Within r²SCAN, stannite Cu2CdSnSe4 (I-42m) (remark: without LO-TO splitting) is found to have a top optical phonon of 228 cm⁻¹.
rhombohedral calcium manganite (R$\bar{3}$, #148) (at 300 K) was studied in r2SCAN+U, where its lattice thermal conductivity (a) equals 10 W/(m K), its lattice thermal conductivity (b) equals 10 W/(m K) and its lattice thermal conductivity (c) equals 7.8 W/(m K). Experimentally, CaMnO3 (Pnma) has a thermal conductivity of 3.5 W/(m K) (polycrystal, 295 K). Experimentally, CaMnO3 (orthorhombic perovskite, Pnma) has a thermal conductivity of 3.5 W/(m K) (undoped, approximate).
Within r²SCAN, cubic SrBa$_{2}$SeO$_{6}$ (Fm$\bar{3}$m, #225) is found to have a rms displacement along one axis at 0 K (Ba) of 0.038 Å, a rms displacement along one axis at 0 K (Sr) of 0.035 Å, a rms displacement along one axis at 0 K (Se) of 0.031 Å and a rms displacement along one axis at 0 K (O) of 0.062 Å.
cubic NiTmSb (F$\bar{4}$3m, #216) was studied in r²SCAN (remark: signs depend on the cell's orientation), where its piezoelectric stress coefficient (e14) equals 0.31 C/m².
Holes in rhombohedral Al$_{2}$SnO$_{7}$B$_{2}$ (R32, #155) was studied in r2SCAN + spin-orbit coupling (remark: The holes are so heavy that they may hop rather than move in bands, which the calculation assumes), where its Seebeck coefficient at 600 K (doping 1e+18 per cm³) equals 820 μV/K, its Seebeck coefficient at 600 K (doping 1e+19 per cm³) equals 622 μV/K, its Seebeck coefficient at 600 K (doping 1e+20 per cm³) equals 423 μV/K and its Seebeck coefficient at 600 K (doping 1e+21 per cm³) equals 221 μV/K.
Within r²SCAN, KNaTeO3·3H2O (P31c) (remark: signs depend on the cell's orientation) is found to have an electrons' part of the Pockels coefficient (r13) of 0.09 pm/V, an electrons' part of the Pockels coefficient (r33) of 0.46 pm/V, an electrons' part of the Pockels coefficient (r51) of 0.09 pm/V and an electrons' part of the Pockels coefficient (r11) of -0.03 pm/V.
Holes in skutterudite rhodium triphosphide was studied in r2SCAN + spin-orbit coupling (remark: The undoped crystal's own electrons and holes change the coefficient by 10 μV/K or more up to 10²⁰ per cm³ at 300 K, up to 10²⁰ at 600 K and up to 10²⁰ at 900 K, and the second set's often at heavier doping and lower temperature too. Those values, of which some even have their sign reversed, hang on the overlap, and on giving electrons and holes the same relaxation time. r2SCAN can close a real gap. HSE06 gives these bands no gap), where its highest power factor over relaxation time (300 K) equals 0.62 ×10¹⁰ W/(m K² s), its highest power factor over relaxation time (600 K) equals 2.1 ×10¹⁰ W/(m K² s) and its highest power factor over relaxation time (900 K) equals 3.9 ×10¹⁰ W/(m K² s).
Within HSE06 + spin-orbit coupling, conduction-band electrons in tetragonal MgAg$_{2}$SiS$_{4}$ (I$\bar{4}$2m, #121) is found to have a Seebeck coefficient at 600 K (doping 1e+18 per cm³) of -410 μV/K, a Seebeck coefficient at 600 K (doping 1e+19 per cm³) of -219 μV/K and a Seebeck coefficient at 600 K (doping 1e+20 per cm³) of -74 μV/K.
Within r²SCAN, hexagonal chromium gallium carbide (P6$_{3}$/mmc, #194) (at 300 K) (remark: metallic, and in good metals electrons carry most of the heat; the lattice part leaves out scattering by electrons, so may be too high) is found to have a lattice thermal conductivity of 14 W/(m K), an isotopically pure lattice thermal conductivity of 14 W/(m K), a lattice thermal conductivity in 100 nm grains of 9.3 W/(m K), a lattice thermal diffusivity of 4.8 mm²/s, an isochoric heat capacity of 2.81 MJ/(m³ K) and a heat capacity weighted anharmonic linewidth percent of frequency of 0.79.
hexagonal Mo$_{3}$CsS$_{3}$ (P6$_{3}$/m, #176) was studied in r2SCAN + spin-orbit coupling (remark: The undoped crystal's own electrons and holes change the coefficient by 10 μV/K or more up to 10²⁰ per cm³ at 300 K, up to 10²⁰ at 600 K and up to 10²⁰ at 900 K, and the second set's often at heavier doping and lower temperature too. Those values, of which some even have their sign reversed, hang on the gap, and on giving electrons and holes the same relaxation time. r2SCAN usually makes a gap too narrow. HSE06 gives these bands a gap of 0.02 eV), where its undoped Seebeck coefficient (a, 300 K) equals 14 μV/K, its undoped Seebeck coefficient (a, 600 K) equals -4 μV/K, its undoped Seebeck coefficient (a, 900 K) equals -94 μV/K, its undoped Seebeck coefficient (c, 300 K) equals -1 μV/K, its undoped Seebeck coefficient (c, 600 K) equals -2 μV/K and its undoped Seebeck coefficient (c, 900 K) equals -3 μV/K.
InLiSi$_{2}$O$_{6}$ pyroxene (at 600 K) was studied in r²SCAN, where its frequency below which heat is carried in 100 nm grains (50%) equals 86 cm-1 and its frequency below which heat is carried in 100 nm grains (90%) equals 520 cm-1.
monoclinic MgSr$_{3}$Ge$_{2}$O$_{8}$ (C2/c, #15) was studied in HSE06, where its electronic permittivity equals 3.13, its refractive index equals 1.77, its birefringence equals 0.031, its reflectance below the gap equals 0.077 and its electronic polarisability equals 18.8 Å³ per formula unit.
Within r²SCAN, HoNi2Si2 (I4/mmm) is found to have a superconducting temperature at other mu star without 4f moments (0.10) of 1.3 K and a superconducting temperature at other mu star without 4f moments (0.16) of 0.26 K.
orthorhombic zinc chromate (Cmcm, #63) was studied in HSE06, where its electronic permittivity equals 4.02, its refractive index equals 2.01, its birefringence equals 0.167, its reflectance below the gap equals 0.112 and its electronic polarisability equals 8.57 Å³ per formula unit.
Within r²SCAN, hexagonal Ta$_{3}$Se$_{4}$ (P6$_{3}$/m, #176) is found to have a rms displacement at 298 K (Ta, c) of 0.071 Å, a rms displacement at 298 K (Ta, perpendicular to c) of 0.066 Å, a rms displacement at 298 K (Se, c) of 0.068 Å and a rms displacement at 298 K (Se, perpendicular to c) of 0.075 Å.
Within r²SCAN, rhombohedral Ta$_{15}$Ba$_{2}$O$_{32}$ (R$\bar{3}$, #148) is found to have a rms displacement along one axis at 298 K (Ba) of 0.118 Å, a rms displacement along one axis at 298 K (Ta) of 0.057 Å and a rms displacement along one axis at 298 K (O) of 0.076 Å.
Sr2TaN3 (C2/c) (at 600 K) was studied in r²SCAN, where its lattice thermal conductivity equals 1.3 W/(m K), its isotopically pure lattice thermal conductivity equals 1.3 W/(m K), its lattice thermal conductivity in 100 nm grains equals 1.2 W/(m K), its lattice thermal diffusivity equals 0.62 mm²/s, its isochoric heat capacity equals 2.18 MJ/(m³ K) and its heat capacity weighted anharmonic linewidth percent of frequency equals 5.9.
Within r²SCAN, tetragonal ZnPd$_{4}$Mg$_{3}$ (I4/mmm, #139) is found to have a resistivity at 300 K of 4.0 μΩ cm.
Within r²SCAN, BaSm2PdO5 (P4/mbm) is found to have a static permittivity of 23.0.
Within r²SCAN, trigonal AlSrIO$_{6}$ (P$\bar{3}$1c, #163) is found to have a rms displacement along one axis at 298 K (Sr) of 0.085 Å, a rms displacement along one axis at 298 K (Al) of 0.071 Å, a rms displacement along one axis at 298 K (I) of 0.061 Å and a rms displacement along one axis at 298 K (O) of 0.084 Å.
Within r²SCAN, NaLi2AsO4 (Pmn2_1, #31) (temperature: 300 K) is found to have a lattice thermal conductivity (a) of 8.0 W/(m K), a lattice thermal conductivity (b) of 4.3 W/(m K) and a lattice thermal conductivity (c) of 5.2 W/(m K).
orthorhombic Cd$_{2}$GeAs$_{4}$ (Pnma, #62) was studied in r²SCAN, where its strongest infrared line equals 201 cm-1, its strongest infrared line's intensity equals 143 km/mol, its total infrared intensity equals 876 km/mol and its highest polar longitudinal frequency equals 284 cm-1.
InGaF4 (C2/c) was studied in r²SCAN (remark: without LO-TO splitting), where its top optical phonon equals 596 cm⁻¹.
Within r2SCAN+U, rhombohedral nickel stannate (R$\bar{3}$, #148) (remark: without LO-TO splitting) is found to have a top optical phonon of 636 cm⁻¹.
rhombohedral magnesium selenide (R3m, #160) was studied in r2SCAN+rVV10, where its energy of formation equals -1.45 eV per atom. Measurements on MgSe (phase not stated) find a formation enthalpy of -272.9 kJ/mol.
Within r2SCAN+rVV10, Ag2CuVTe4 (P-42m) is found to have a volume of 29.1 Å³ per atom.
Within HSE06 + spin-orbit coupling, electrons in BiN2F5 (Immm) is found to have a highest power factor over relaxation time (300 K) of 5.5 ×10¹⁰ W/(m K² s), a highest power factor over relaxation time (600 K) of 15 ×10¹⁰ W/(m K² s) and a highest power factor over relaxation time (900 K) of 25 ×10¹⁰ W/(m K² s).
tetragonal AlGaAg$_{2}$O$_{4}$ (I$\bar{4}$, #82) was studied in r²SCAN, where its mean phonon frequency (Ag) equals 73 cm-1, its mean phonon frequency (Ga) equals 246 cm-1, its mean phonon frequency (Al) equals 465 cm-1 and its mean phonon frequency (O) equals 453 cm-1.
Within r2SCAN + spin-orbit coupling, conduction-band electrons in monoclinic Pd$_{2}$Ni$_{2}$Ti$_{2}$ZrAs$_{4}$ (Pm, #6) (remark: The undoped crystal's own electrons and holes change the coefficient by 10 μV/K or more up to 10²¹ per cm³ at 300 K, up to 10²¹ at 600 K and up to 10²¹ at 900 K, and the second set's often at heavier doping and lower temperature too. Those values, of which some even have their sign reversed, hang on the overlap, and on giving electrons and holes the same relaxation time. r2SCAN can close a real gap. HSE06 gives these bands no gap) is found to have a highest power factor over relaxation time (300 K) of 8.1 ×10¹⁰ W/(m K² s), a highest power factor over relaxation time (600 K) of 6.6 ×10¹⁰ W/(m K² s) and a highest power factor over relaxation time (900 K) of 2.3 ×10¹⁰ W/(m K² s).
Within r²SCAN, BaPdF4 (I4/mcm) is found to have a percent change of axes for 1 percent of volume (a) of 0.36 and a percent change of axes for 1 percent of volume (c) of 0.27.
Within r²SCAN, hexagonal YHSe (P$\bar{6}$m2, #187) is found to have a nearest neighbours (Y–H) of 2.22 Å and a nearest neighbours (Y–Se) of 2.96 Å.
Within HSE06 + spin-orbit coupling, conduction-band electrons in monoclinic Sr$_{5}$BaO$_{6}$ (C2/m, #12) is found to have a Seebeck coefficient at 300 K (doping 1e+18 per cm³) of -515 μV/K, a Seebeck coefficient at 300 K (doping 1e+19 per cm³) of -319 μV/K, a Seebeck coefficient at 300 K (doping 1e+20 per cm³) of -140 μV/K and a Seebeck coefficient at 300 K (doping 1e+21 per cm³) of -36 μV/K.